{"compound": "zinc-blende gallium monoarsenide", "method": "DSH", "calculated widest gap near the Fermi level [eV]": 1.590, "calculated gap between filled and empty levels [eV]": 1.590, "experimental value": "band gap 1.42 eV (cubic, direct)"}
{"compound": "Ga₇AlP₆As₂", "space_group": "Cmm2, No. 35", "system": "neutral gallium vacancy (site 5 of 5), 32-atom cell", "method": "HSE06", "calculated widest gap near the Fermi level [eV]": 1.530, "calculated gap between filled and empty levels [eV]": 0.000}
{"compound": "CaWO4", "space_group": "C2/c", "method": "optB88-vdW", "calculated widest gap near the Fermi level [eV]": 4.106, "calculated gap between filled and empty levels [eV]": 4.106}
{"compound": "stishovite (silicon(IV) oxide)", "system": "selenium at the silicon position, 1 in 8", "method": "PBEsol+D3", "calculated widest gap near the Fermi level [eV]": 3.041, "calculated gap between filled and empty levels [eV]": 3.041, "experimental value": "undoped SiO2 (P42/mnm): optical gap 8.75 eV (single crystal, 290 K, optical absorption threshold)"}
{"compound": "KAuH3", "space_group": "I4/mmm", "system": "Sr substituting for K, 1 in 8", "method": "mBEEF", "calculated widest gap near the Fermi level [eV]": 1.411, "calculated gap between filled and empty levels [eV]": 0.000}
{"compound": "Cs₄Fe₂O₅", "space_group": "C2/c, No. 15", "method": "HSE06", "remark": "not the ground state", "calculated widest gap near the Fermi level [eV]": 2.851, "calculated gap between filled and empty levels [eV]": 2.851, "largest spin moment on one atom [μB]": 3.862}
{"compound": "Ga₃Al₃P₄Sb₂", "space_group": "Cm, No. 8", "method": "PBEsol", "calculated widest gap near the Fermi level [eV]": 0.761, "calculated gap between filled and empty levels [eV]": 0.761}
{"compound": "Rb₂Cu₂ZrS₄", "space_group": "P1̄, No. 2", "system": "strontium at the rubidium position, 1 in 6", "method": "r2SCAN", "calculated widest gap near the Fermi level [eV]": 0.266, "calculated gap between filled and empty levels [eV]": 0.000}
{"compound": "NiAs-type baria", "system": "rubidium at the barium position, 1 in 18", "method": "HISS", "calculated widest gap near the Fermi level [eV]": 4.519, "calculated gap between filled and empty levels [eV]": 0.000, "net spin moment of the cell [μB]": 1, "largest spin moment on one atom [μB]": 0.082, "experimental value": "undoped BaO (Fm-3m): band gap 3.8 eV"}
{"compound": "BaFeO₆I", "space_group": "P312, No. 149", "system": "neutral oxygen vacancy, 27-atom cell", "method": "PBEsol", "remark": "not the ground state; doubtful", "calculated widest gap near the Fermi level [eV]": 0.300}
{"compound": "tetragonal plumbous oxide", "system": "sodium at the lead position, 1 in 16", "method": "HSE06", "calculated widest gap near the Fermi level [eV]": 1.942, "calculated gap between filled and empty levels [eV]": 0.000, "experimental value": "undoped PbO (tetragonal alpha-PbO, P4/nmm): band gap 1.9 eV (optical measurement)"}
{"compound": "magnesium carbodiimide", "space_group": "R3̄m, No. 166", "method": "DSH", "calculated widest gap near the Fermi level [eV]": 6.709, "calculated gap between filled and empty levels [eV]": 6.709}
{"compound": "magnesium ditantalate", "space_group": "P4₂/mnm, No. 136", "system": "gold at the magnesium position, 1 in 4", "method": "HSE06", "remark": "doubtful: a hybrid seldom loses a moment, so this one has probably kept a false state from its start", "calculated widest gap near the Fermi level [eV]": 1.534, "calculated gap between filled and empty levels [eV]": 0.000, "net spin moment of the cell [μB]": 0.000, "largest spin moment on one atom [μB]": 0.000, "experimental value": "MgTa2O6 (P42/mnm): optical gap 4.28 eV (at an unstated temperature, from the absorption edge in transmission, on a single crystal)"}
{"compound": "Mg5Zn3O8", "space_group": "I4/mmm", "system": "Al substituting for Mg (site 2 of 2), 1 in 10", "method": "HSE06", "calculated widest gap near the Fermi level [eV]": 3.198, "calculated gap between filled and empty levels [eV]": 0.000}
{"compound": "HfTiSi₂O₈", "space_group": "C222, No. 21", "system": "neutral hafnium vacancy, 48-atom cell", "method": "PBEsol", "calculated widest gap near the Fermi level [eV]": 1.931, "calculated gap between filled and empty levels [eV]": 0.046}
{"compound": "RbKSr₂I₆", "space_group": "R3, No. 146", "system": "neutral argon interstitial defect, 30-atom cell", "method": "PBE0-1/3", "calculated widest gap near the Fermi level [eV]": 6.388, "calculated gap between filled and empty levels [eV]": 6.388}
{"compound": "HfVSi₂O₇", "space_group": "C2, No. 5", "system": "selenium at the oxygen position (site 1 of 4), 1 in 21", "method": "r2SCAN", "calculated widest gap near the Fermi level [eV]": 1.683, "calculated gap between filled and empty levels [eV]": 1.683}
{"compound": "Li2MgGeS4", "space_group": "I-4", "system": "neutral S vacancy, 32-atom cell", "method": "HSE06", "calculated widest gap near the Fermi level [eV]": 3.133, "calculated gap between filled and empty levels [eV]": 3.133}
{"compound": "Y₃Sc₄InN₈", "space_group": "Cm, No. 8", "system": "neutral scandium vacancy (site 1 of 4), 32-atom cell", "method": "r2SCAN", "remark": "doubtful: the moment doesn't fit the electron count, so bands are partly filled on this k-mesh", "calculated widest gap near the Fermi level [eV]": 1.122, "calculated gap between filled and empty levels [eV]": 0.000}
{"compound": "montroydite (HgO)", "space_group": "Pnma", "system": "Au substituting for Hg, 1 in 16", "method": "HSE06+D3(BJ)", "calculated widest gap near the Fermi level [eV]": 1.423, "calculated gap between filled and empty levels [eV]": 1.423, "net spin moment of the cell [μB]": 1, "largest spin moment on one atom [μB]": 0.424, "experimental value": "undoped HgO (Pnma): band gap 1.9 eV (powder)"}
{"compound": "NiTaO₄", "space_group": "I4₁md, No. 109", "system": "neutral tantalum vacancy, 36-atom cell", "method": "HSE06", "remark": "doubtful", "calculated widest gap near the Fermi level [eV]": 0.541, "calculated gap between filled and empty levels [eV]": 0.541, "net spin moment of the cell [μB]": 7, "largest spin moment on one atom [μB]": 1.166}
{"compound": "Mg₂ScSbO₆", "space_group": "R3, No. 146", "system": "neutral antimony vacancy, 40-atom cell", "method": "DD-r2SCANH", "remark": "doubtful", "calculated widest gap near the Fermi level [eV]": 2.170}
{"compound": "La₂C₂N₄O", "space_group": "C2/c, No. 15", "system": "calcium at the lanthanum position, 1 in 8", "method": "PBEsol", "calculated widest gap near the Fermi level [eV]": 3.326, "calculated gap between filled and empty levels [eV]": 0.000}
{"compound": "KN₂O₂SF₅", "space_group": "P2₁/m, No. 11", "system": "phosphorus at the sulfur position, 1 in 4", "method": "r2SCAN+rVV10", "calculated widest gap near the Fermi level [eV]": 3.229, "calculated gap between filled and empty levels [eV]": 0.882}
{"compound": "Ag₂ZnSiO₄", "space_group": "Pc, No. 7", "method": "HSE06", "calculated widest gap near the Fermi level [eV]": 2.239, "calculated gap between filled and empty levels [eV]": 2.239}
{"compound": "Pb₄SnSe₄Te", "space_group": "Cm, No. 8", "system": "neutral lead vacancy (site 4 of 4), 30-atom cell", "method": "HSE06", "calculated widest gap near the Fermi level [eV]": 0.845, "calculated gap between filled and empty levels [eV]": 0.000, "experimental value": "undoped Pb4SnSe4Te (alloy, Fm-3m): band gap 0.14 eV (300 K, handbook value)"}
{"compound": "Cu2ZnSnS4", "space_group": "I-4", "system": "neutral Cu vacancy (site 2 of 2), 32-atom cell", "method": "r2SCAN", "calculated widest gap near the Fermi level [eV]": 0.782, "calculated gap between filled and empty levels [eV]": 0.000}
{"compound": "Sn₃Pt₂S₁₀", "space_group": "C2/m, No. 12", "method": "DD-RSH-CAM", "calculated widest gap near the Fermi level [eV]": 2.313, "calculated gap between filled and empty levels [eV]": 2.313}
{"compound": "MgCd₂Zn₃Te₆", "space_group": "Pmm2, No. 25", "method": "HSE06", "calculated widest gap near the Fermi level [eV]": 1.988, "calculated gap between filled and empty levels [eV]": 1.988}
{"compound": "half-Heusler TaIrGe", "system": "cobalt at the iridium position, 1 in 8", "method": "HSE06", "calculated widest gap near the Fermi level [eV]": 1.658, "calculated gap between filled and empty levels [eV]": 1.658, "experimental value": "undoped TaIrGe (cubic half-Heusler (LiAlSi-type), F-43m): band gap 1.64 eV (ceramic, 300 K, UV-vis diffuse reflectance)"}
{"compound": "VPt₃S₂Se₆", "system": "nanosheet", "method": "r2SCAN", "calculated widest gap near the Fermi level [eV]": 0.412, "calculated gap between filled and empty levels [eV]": 0.412}
{"compound": "Cu₂CdGeS₂Te₂", "space_group": "C2, No. 5", "system": "zinc at the cadmium position, 1 in 4", "method": "HSE06", "calculated widest gap near the Fermi level [eV]": 1.126, "calculated gap between filled and empty levels [eV]": 1.126}